Calculated properties

crystal & space group & case & theory & remark & result & experiment \\
\hline
cubic CsPbBr3 & Pm-3m & +3% uniaxial strain along [110], other dimensions held & LAK & - & directional harmonic mean hole mass ⟨1/mh*⟩⁻¹ 0.231 m0; energy difference ΔE with respect to the unstrained lattice 3.423 meV per atom; tension-positive uniaxial stress 0.887 GPa & unstrained CsPbBr3 (Pnma): hole mass = 0.26 m_e (angle-resolved photoelectron spectroscopy) \\
MgO & - & - & CHGNet 0.3.0 (machine-learned potential) & - & Voigt–Reuss–Hill shear modulus 78.27 GPa; isotropic Young's modulus in the Voigt–Reuss–Hill (VRH) scheme 194.7 GPa; second-order elastic constant C11 214.6 GPa; second-order elastic constant C12 82.65 GPa; second-order elastic constant C44 87.73 GPa; ν (Hill average) 0.244 & shear modulus = 132 GPa (ceramic, 298 K, extrapolated to zero porosity), Young's modulus = 310 GPa (ceramic, 298 K), C11 = 297.08 GPa (single crystal, 298 K), C12 = 96.5 GPa (rock salt, single crystal, 293 K), C44 = 155.8 GPa (single crystal, 300 K), Poisson's ratio = 0.185 (rock salt, 300 K, Hill average of single-crystal constants, ultrasonic pulse) \\
Pb4ICl7 & Pm & - & LDA & doubtful & lattice constant c 9.052 Å; average nearest-neighbor distance at the 9-coordinate Pb site 3.105 Å & - \\
Na3Cl2I & P-3m1 & +1.6% biaxial strain in the (0001) plane & PBE & - & energy difference ΔE with respect to the unstrained lattice 1.171 meV per atom; avg. in-plane stress (+ = tension) 0.570 GPa & - \\
ordered CdS₀.₅Se₀.₅ & R3m, #160 & (0001)-plane biaxial strain: +1.5%, cell clamped out of plane & WC & - & calculated bandgap energy 0.53 eV & - \\
InGaPAs & P3m1, #156 & uniaxial strain ∥ [0001]: -2% & PBE & without LO-TO splitting & maximum zone-center phonon frequency (no LO-TO splitting) 334 cm-1 & - \\
Al₄NAs₂Sb & R3m, #160 & - & MACE-MPA-0 (machine-learned potential) & - & lowest Γ-point phonon frequency excluding acoustic modes (imaginary reported as negative) 50.87 cm-1 & - \\
ordered Mg₀.₅Zn₀.₅O & R3m, #160 & +0.8% biaxial strain parallel to (0001) & PBE & - & V/N 12.6 Å3/atom & - \\
BiSbSe2Te & - & sheet, +2.25% biaxial strain in its plane & rSCAN & - & ionization potential 5.96 eV & - \\
BaSnBr₄ & P4/nmm, #129 & keeping the PbSnBr₄ lattice & LDA & - & effective mass of electrons 0.55 m0 & - \\
Cs2HgS2 & Pbam & - & LDA & - & effective mass of electrons 0.50 m0 & - \\
cubic CdIn₂S₄ & - & - & PBEsol & - & V/N 22.7 Å3/atom & volume = 22.48 Å³/atom (diffraction) \\
CoCuSbP & P3m1, #156 & - & PBE & - & density of electronic states g(E) within roughly 0.2 eV on either side of the Fermi level 0.533 states/eV per atom; ⟨vF⟩ 4.993 10⁵ m/s & - \\
CdSnCl6 & - & sheet & HSE06+D3(BJ) & - & calculated direct gap Eg,dir 4.335 eV & - \\
ScLuO₃ & R3, #146 & - & r2SCAN & - & ΔHf -3.85 eV/atom & - \\
MnTe & Cmc2₁, #36 & - & r2SCAN & - & directional harmonic mean hole mass ⟨1/mh*⟩⁻¹ 0.972 m0; largest on-site spin moment 4.269 μ_B & MnTe (NiAs type, P63/mmc): ordered moment = 5 μB (for Mn); MnTe (hexagonal, P63/mmc): hole mass = 0.47 m_e (5e+19 carriers per cm³, 77 to 240 K, p-type, from thermopower) \\